r2SCAN+rVV10 predicts that Na2(BH4)Cl (space group P4/nbm) has a net magnetic moment of 0.00 μB/atom. r2SCAN+rVV10 gives Zn2P2S6 (space group C2/m) a volume of 19.8 Å³/atom. r²SCAN gives hexagonal magnesium sulphide (space group P63/mmc, no. 194) a shear modulus of 24 GPa and a Young's modulus of 63 GPa. r²SCAN predicts that the (001) surface of Lu2Si3O3N4 (space group P-421m) (remark: may be polar) has a surface energy of 3.22 J/m2. r²SCAN predicts that Ti2FeNi13Zn8Ga2Al4 (space group Amm2) has a density of 7.75 g/cm³, an energy above competing phases of 33 meV/atom, a cohesive energy of 3.94 eV/atom and a states at Fermi level of 0.52 per eV per atom. r²SCAN predicts that CaGd3LuSi3O13 (space group P63) (remark: the magnetic order is undecided) has a largest atomic moment of 6.84 μB, a magnetisation of 0.00 T and a lead of parallel spins over the best other order of -1 meV per magnetic atom. r²SCAN predicts that a neutral gallium vacancy (V_{Ga}) in tetragonal TiMoGa6 (space group P4/mmm, no. 123) has a change of the net moment by a vacancy of 0.00 μB. r²SCAN gives a (010)-oriented surface of hexagonal vanadium(II) sulfide (space group P63/mmc, no. 194) a surface energy of 1.22 J/m2. r2SCAN+rVV10 predicts that Tl2Ti4O9 (space group P-1) has a volume of 13.7 Å³/atom. In the lab, Tl2Ti4O9 (C2/m) shows a volume of 13.78 Å³/atom (diffraction). r²SCAN gives CeMnGe (space group P4/nmm) a formation energy of -0.65 eV/atom. r²SCAN predicts that orthorhombic ordered Co3Ge0.5Si0.5 (space group Pmmn, no. 59) has a volume of 11.0 Å³/atom. r²SCAN predicts that a neutral O vacancy in Ba8ScHf3Ta4O24 (space group Pm-3m) has a change of the net moment by a vacancy of 0.00 μB. r2SCAN+rVV10 gives a (20-1)-oriented surface of monoclinic antimony monoiodide (space group C2/m, no. 12) a surface energy of 0.18 J/m2. r²SCAN predicts that an interstitial hydrogen atom (H_{i}) in tetragonal NbMo4ReSi2 (space group P-4m2, no. 115) has a binding energy of one added H atom of -0.98 eV, a volume that one added H atom takes up of 3.4 Å³ and a change of the cell's net moment with one H atom added of 0.00 μB. r²SCAN predicts that the (001) surface of Ti2ReBe (space group P4/mmm) has a surface energy of 2.25 J/m2. HSE06 predicts that trigonal LiInP2Se6 (space group P-31c, no. 163) has a calculated least direct gap of 2.19 eV and a calculated band gap with spin-orbit coupling of 1.92 eV.